W3MoGe2Si6 in Imm2, No. 44, Zn substituting for Si (ZnSi) (next to 2 Ge, 3 Si and 5 W), 8.33% Zn substitution by PBE → lattice parameter a 4.602 Å, length of lattice vector b 4.601 Å, lattice constant c 16.08 Å, average nearest-neighbor distance at the 10-coordinate dopant site 2.675 Å, lattice volume change on a per-atom basis 0.647 %
NbMo2(010) slab in Fmmm, No. 69, 6.8 Å thick layer by PBE → work function Φ 4.28 eV
1T-hafnium diselenide, two-dimensional (2D) nanosheet, 2L by PBE+D3(BJ) → computed minimum direct energy gap 1.413 eV; vs experiment: bulk HfSe2 (1T, P-3m1): smallest direct gap = 2.02 eV (reflectivity)
Al3PAs2 in P3m1, (11-20) surface, 4.0 Å film by HSEsol → ionization potential (IP) 6.33 eV
bcc iron by PBEsol → density of states N(E) averaged over approximately EF ± 0.4 eV 0.935 states/eV per atom, spin polarization near the Fermi level 35.52 %, modulus of rigidity (Hill average) 106.7 GPa, E_Hill 276.6 GPa, elastic stiffness constant C11 331.6 GPa, elastic stiffness constant C12 173.1 GPa; vs experiment: shear modulus = 80 GPa (99.9+% purity), Young's modulus = 212 GPa (polycrystal, 293 K, flexural resonance), C11 = 226 GPa (α, 298 K), C12 = 134.7 GPa (α, single crystal)
Y5Ru2(001) slab in C2/c, No. 15, 3.6 Å thick layer by PBEsol → density of states N(E) averaged over approximately EF ± 0.2 eV 0.873 states/eV per atom
CuSe2 in Pa-3, (001) surface, 9.0 Å film by PBE (remark: doubtful: it includes the strain energy of another functional's geometry) → specific surface energy 0.11 J/m2
berndtite (tin disulfide) in P-3m1, No. 164, Al substituting for Sn (AlSn), -1.6% (0001) epitaxial strain, dopant fraction 1/18 by r2SCAN+rVV10 → substitutional energy -0.36 eV
Ba3LaAs2(100) slab in Immm, No. 71, 9.3 Å thick layer by PBEsol → average nearest-neighbor distance 3.127 Å, height difference between the highest and lowest nuclei in the film 7.739 Å, shortest interatomic distance 3.010 Å
In2Ga2Se3Te in P1, Br substituting for Se (site 1 of 3), under +1% of biaxial strain in the (100) plane (on the ordered crystal's own axes), 1 in 12 by r2SCAN+rVV10 → substitutional energy 0.80 eV
ZrB12 (zirconium dodecaboride) in Fm-3m, No. 225, (001) surface, 11.1 Å thick layer by PBE → work function Φ 5.21 eV
ZrO2 (zirconia) in Pca2_1, No. 29, (100) surface, 5.3 Å thick layer by PET-MAD-S 1.6 (machine-learned potential) (remark: doubtful: a label or description may not fit the structure that was computed) → specific surface energy 1.34 J/m2; vs experiment: ZrO2 (amorphous): mean surface energy = 0.7 J/m² (surface enthalpy, derived from experimental data)
Sn2GeSi5 in R3m, No. 160, neutral Si vacancy (VSi) (next to 4 Sn), supercell size: 32 atoms by PBEsol → avg. 1NN radial relaxation around the defect (+ outward, − inward) -0.325 Å, displacement d_max of the most displaced host atom 0.422 Å
ZrVH4 in R-3m, No. 166 by LAK (remark: doubtful) → largest local magnetic moment (spin contribution) 1.789 μB
BiSbTe2Se, two-dimensional (2D) nanosheet by HSE06 (remark: doubtful: it includes the strain energy of another functional's geometry) → enthalpy of mixing from the two-dimensional end members BiSbTe3 and BiSbSe3 of the same structure type 14.56 meV atom⁻¹
Al2SeS in R3m, sheet, 1 layer by PBE0@PBE → computed minimum direct energy gap 4.162 eV
HfSi2N4 in I-42d, No. 122 by HSE06@PBE → computed band gap 4.28 eV
PdTeSe in P3m1, No. 156 by r2SCAN → density of states N(E) averaged over approximately EF ± 0.4 eV 0.400 states/eV per atom
InGaSe2 in Cm, No. 8, two-dimensional (2D) nanosheet, 1L by r2SCAN+rVV10 → computed minimum direct energy gap 2.225 eV
Ta2NbSi6 in C222, No. 21 by PBEsol (remark: doubtful: it includes the strain energy of another functional's geometry) → formation energy per atom -0.60 eV/atom
CuPt-ordered In2AsSb(11-20) slab, 6.8 Å thick layer by HSE06 → computed minimum direct energy gap 1.098 eV; vs experiment: InAs0.50Sb0.50 (alloy, zinc blende, F-43m): band gap = 0.11 eV (film, 5 K, magneto-infrared transmission)
hexagonal ditantalum nitride in P-31m, No. 162 by MACE-MPA-0 (machine-learned potential) → formation energy per atom -0.91 eV/atom; vs experiment: formation enthalpy = -270.7 kJ/mol (298.15 K, combustion bomb calorimetry)
ZrTiO4 (zirconium titanate) in I-4m2, No. 119, neutral O vacancy (VO) (next to 2 Ti and 1 Zr), +1.6% biaxial (001) strain, 30-atom supercell, elemental reference states by MACE-MPA-0+D3(BJ) (machine-learned potential) → defect formation energy 4.90 eV
TiSi (titanium monosilicide) in Cmmm, No. 65, (010) surface, 6.3 Å thick layer by PW91 → density of states N(E) averaged over approximately EF ± 0.2 eV 0.752 states/eV per atom
SnSi5Ge6 in P-4m2, No. 115 by PBE → elastic stiffness constant C13 42.79 GPa, elastic stiffness constant C33 118.6 GPa, elastic stiffness constant C44 59.14 GPa
2H-MoTe2 in P63/mmc, sheet, 3 layers by LDA → computed band gap 0.82 eV; vs experiment: MoTe2 (P63/mmc): optical gap = 1.1 eV (monolayer, direct)
Y2CdP2Br2 in R3m by HSE06 → computed largest energy gap near the Fermi level 1.188 eV, computed energy separation between the highest filled and lowest empty states 1.188 eV
TlIn3S4 in I-42m, No. 121 by PBEsol (remark: doubtful: the cell and its end members may not have kept one structure) → ΔH_mix relative to TlS (I4/mcm) and InS (I4/mcm) 94.50 meV atom⁻¹
TaNbAsP in Cm by PET-OMat-S (machine-learned potential) → cell volume per atom 16.9 Å³ per atom
GaAlO3 in R3m, sheet, 3 layers by rev-vdW-DF2 (remark: doubtful) → work function Φ 8.56 eV
HfSn3O8 in Pmmm by r2SCAN → lattice parameter a 3.202 Å, length of lattice vector b 6.755 Å, lattice constant c 6.782 Å
Y2ScAl5N8 in P1, No. 1 by MACE-MPA-0 (machine-learned potential) → bulk modulus B0 81 GPa